BaPb3Pt (I4mm, #107) by DFT-r2SCAN => formation energy -0.59 eV/atom
4H-CSi by MS2 => volume 10.4 Å³/atom; vs experimental value: CSi (R3m): volume = 10.36 Å³/atom (diffraction)
CuAu-type GaInP2, +1.2% biaxial strain in the (001) plane by DFT (LDA) => mean electron effective mass 0.06 m_e; vs experimental value: GaInP2 (alloy, F-43m): electron mass = 0.092 m_e (film, optically detected cyclotron resonance)
Ca2Cd3LaPdPt2 (Amm2, #38) by optPBE-vdW => computed band gap 0.00 eV
Cd6S2Se3Te (Cm, #8), -0.8% biaxial strain in the (001) plane by DFT-PBEsol => volume 27.8 Å³/atom
TaV6Zr (Amm2, #38) by MACE-MPA-0 (machine-learned potential) => shear modulus (Hill average) 29.20 GPa, Young's modulus (Hill average) 81.60 GPa, Poisson's ratio (Hill average) 0.397, longitudinal speed of sound in a polycrystal 4.667 km/s, transverse speed of sound in a polycrystal 1.927 km/s, elastic Debye temperature 261.8 K
Ni2Ru3 (R-3m, #166) by DFT-PBEsol => computed band gap 0.00 eV
Ag2Co2CuIr (C2/m, #12) by DFT-HSE06 => computed band gap 0.00 eV
PoSc (P6_3/mmc, #194) by DFT-r2SCAN (remark: doubtful) => mean Fermi velocity 2.844 10⁵ m/s
NaO5PZr (C2/c, #15), +3.6% biaxial strain in the (001) plane by DFT-HSE06 => computed smallest direct gap 5.864 eV, median energy of the optical transitions 11.73 eV
Au4Ca2GaGe3 (P-4m2, #115), at 8 GPa by AM05 (remark: doubtful: the average over energy may be far from the value at the Fermi level itself, and can even change the other way) => density of states within about 0.2 eV of the Fermi level 0.353 states/eV per atom
GeSi5 (P-3m1), -2% uniaxial strain along [0001] by CHGNet 0.3.0 (machine-learned potential) => volume 20.8 Å³/atom
CoHf5Mn4 (P4/mmm, #123) by MACE-MPA-0 (machine-learned potential) => lowest optical phonon at the zone centre (negative if imaginary) 46.54 cm⁻¹
gamma-O2Te, +1% uniaxial strain along [001] by DFT-PBEsol => onset of strong absorption (10 per μm) 3.287 eV, reflectance at 589 nm 20.09 %, refractive index at 589 nm 2.624, extinction coefficient at 589 nm 0.000, refractive index at 193 nm 2.003, extinction coefficient at 193 nm 1.683; vs experimental value: unstrained O2Te (amorphous): refractive index = 2.184 (at 633 nm)
W3Mo2Ru3 (Pm) by DFT-PBEsol => computed band gap 0.00 eV
W2CoPt4Cu (P4/mmm) by TM => net magnetic moment 0.36 μB/atom
O2Sc6TiZr (Cm, #8) by WC => density of states within about 0.2 eV of the Fermi level 1.199 states/eV per atom
C4H20B4I2N2O6 (P-1), at 3 GPa by DFT (LDA) => computed smallest direct gap 3.027 eV
Ba2O8Si3 (P2_1, #4), -0.75% biaxial strain in the (001) plane by DFT-PBEsol => computed band gap 4.62 eV
Al5NiPtRu3 (P4mm, #99) by DFT-PBEsol => elastic constant C33 351.2 GPa, elastic constant C44 111.3 GPa, Poisson's ratio (Hill average) 0.286, longitudinal speed of sound in a polycrystal 6.242 km/s, transverse speed of sound in a polycrystal 3.415 km/s, elastic Debye temperature 481.0 K
1T-ZrTe2 (P-3m1), +0.8% uniaxial strain along [1-100] by HSE06+D3(BJ) => computed band gap 0.00 eV
Ag2AsMn2S6 (C2/m, #12), spins ferromagnetic by DFT-PBEsol => net magnetic moment 0.29 μB/atom
Al12Mn (Im-3, #204), +1.5% uniaxial strain along [111], other dimensions held by DFT-PBEsol => density of states within about 0.4 eV of the Fermi level 0.306 states/eV per atom, energy relative to the unstrained cell 2.124 meV/atom, uniaxial stress, positive in tension 2.794 GPa
Co6FePt (Cmmm, #65) by optPBE-vdW => net magnetic moment 1.61 μB/atom
Mg2O3Zn (I4/mmm, #139) by mBJ => mean electron effective mass 0.39 m_e
C16F8I2 (P2_1/c, #14), at 2 GPa by r2SCAN+D3(BJ) => longest distance from C to its first shell of neighbours 1.411 Å, change in volume -10.91 %
Co3Ru2Si10 (R-3m, #166), at 7.5 GPa by LAK => density of states within about 0.4 eV of the Fermi level 0.347 states/eV per atom
Hf2Se7TeZr2 (Cm, #8) by r2SCAN+D3(BJ) => formation energy -1.49 eV/atom
Pt6SnTa (P4/mmm, #123) by PET-MAD-S 1.6 (machine-learned potential) => volume 16.1 Å³/atom
CoCrPt2 (P4/mmm, #123), +3% biaxial strain in the (001) plane by MACE-MPA-0 (machine-learned potential) => energy relative to the unstrained cell 23.31 meV/atom, mean in-plane stress, positive in tension 8.092 GPa
Ag2BaGa (R-3m, #166) by DFT-HSE06 => density of states within about 0.2 eV of the Fermi level 0.434 states/eV per atom, mean Fermi velocity 6.988 10⁵ m/s
Al5Cu4Mn (P4/mmm, #123), -1.5% biaxial strain in the (100) plane by GAM => spin polarisation near the Fermi level -16.34 %, largest spin moment on one atom 2.531 μB